| Compound | Space group | System | Method | Remark | Atomic volume [Å^3/atom] | experiment |
|---|---|---|---|---|---|---|
| Ru-Cu-Al compound RuCu<sub>2</sub>Al | Fm-3m | - | DFT-r2SCAN | - | 12.7 | - |
| gallium aluminum nitride GaAl<sub>2</sub>N<sub>3</sub> | P3m1 | - | PET-OMAD-S (machine-learned potential) | - | 10.8 | - |
| ordered ScAs<sub>0.75</sub>P<sub>0.25</sub> | Pm-3m | - | DFT (LDA) | - | 18.8 | - |
| 2H delafossite AgInO<sub>2</sub> | - | - | DFT-PBEsol | - | 14.7 | AgInO2 (R-3m): volume = 14.63 Å³/atom (diffraction) |
| ω-Ti | - | P = 12 GPa | MEAM (force field) | - | 16.2 | Ti (P63/mmc) at ambient pressure: volume = 17.64 Å³/atom (diffraction) |
| C2 N1 Ta1 Zr2 | P3m1 | - | DFT-r2SCAN | - | 12.1 | - |
| ordered Ga<sub>0.5</sub>Al<sub>0.5</sub>P | P3m1 | - | DFT-PBEsol | - | 20.3 | - |
| beta′-MgAg | - | +3% (001) biaxial strain | DFT (LDA) | doubtful: the k-mesh, or the interpolation on it, may be too coarse | 17.5 | unstrained MgAg (Pm-3m): volume = 17.64 Å³/atom (diffraction) |
| BGaP2 | P-4m2 | - | PET-OMat-S (machine-learned potential) | - | 15.9 | - |
| SrAlGeH | P3m1 | - | PET-OMAD-S (machine-learned potential) | - | 18.7 | - |
| Al3 As1 P2 | Imm2 | - | DFT (LDA) | - | 20.7 | - |
| rock-salt KF | - | - | DFT-PBE | - | 19.9 | volume = 19.11 Å³/atom (diffraction) |
| hcp Mg | P63/mmc | at 2 GPa | DFT-r2SCAN | - | 21.5 | Mg (P63/mmc) at ambient pressure: volume = 23.79 Å³/atom (diffraction) |
| B3 BeSe | - | P = 6 GPa | GFN1-xTB (tight binding) | - | 16.0 | - |
| B2 KCl | - | - | DFT-PBE | - | 28.1 | KCl (Fm-3m): volume = 30.94 Å³/atom (diffraction) |
| MgAl2O4 spinel | Fd-3m | -3% uniaxial strain along [001] | PET-OMAD-S (machine-learned potential) | - | 9.5 | unstrained MgAl2O4 (Fd-3m): volume = 9.42 Å³/atom (diffraction) |
| hcp Cd | - | - | DFT-PBEsol | - | 20.9 | volume = 21.59 Å³/atom (diffraction) |
| 1T-LiTiS2 | P-3m1 | +1.6% biaxial strain in the (11-20) plane | DFT-PBE | - | 16.4 | unstrained LiTiS2 (P-3m1): volume = 16.03 Å³/atom (diffraction) |
| FeSi-type PdGa | - | - | PET-OMAD-S (machine-learned potential) | - | 14.5 | volume = 14.68 Å³/atom (295 K, diffraction) |
| NaH | Fm-3m | - | DFT-PBE | - | 14.1 | volume = 14.53 Å³/atom (diffraction) |
| wurtzite AlN | P6<sub>3</sub>mc | P = 3 GPa | PET-OMAD-S (machine-learned potential) | - | 10.3 | AlN (P63mc) at ambient pressure: volume = 10.43 Å³/atom (diffraction) |
| antiperovskite Ca3NBi | Pm-3m | - | DFT-PBEsol | - | 22.8 | volume = 23.36 Å³/atom (diffraction) |
| yttrium scandium aluminum nitride YScAlN<sub>3</sub> | P3m1 | - | PW91 | - | 11.5 | - |
| CaCN2 | R-3m | +1.5% biaxial strain in the (0001) plane | DFT-r2SCAN | - | 14.9 | unstrained CaCN2 (R-3m): volume = 14.54 Å³/atom (diffraction) |
| hexagonal TiB<sub>2</sub> | - | - | DFT-PBE | - | 8.6 | volume = 8.59 Å³/atom (diffraction) |
| MoSi2-type Ti2Pd | I4/mmm | +0.75% biaxial strain in the (001) plane | revPBE | - | 16.6 | unstrained Ti2Pd (I4/mmm): volume = 16.00 Å³/atom (diffraction) |
| ordered Na<sub>0.25</sub>Li<sub>0.75</sub> | Fm-3m | - | PET-OMAD-S (machine-learned potential) | - | 24.3 | - |
| kotulskite (PdTe) | P6<sub>3</sub>/mmc | -1.5% (0001) biaxial strain | DFT-PBEsol | - | 20.7 | unstrained PdTe (P63/mmc): volume = 21.17 Å³/atom (diffraction) |
| NaZnAs | P4/nmm | - | DFT-PBEsol | - | 20.0 | - |
| KH | Fm-3m | - | DFT-PBEsol | - | 22.0 | volume = 23.15 Å³/atom (diffraction) |
| CuAu-ordered GaP<sub>0.5</sub>As<sub>0.5</sub> | P-4m2 | +0.75% (001) biaxial strain | PBE+D3 | - | 22.3 | - |
| potassium tantalum sulfide KTaS<sub>3</sub> | Pm-3m | - | DFT-PBEsol | - | 22.3 | - |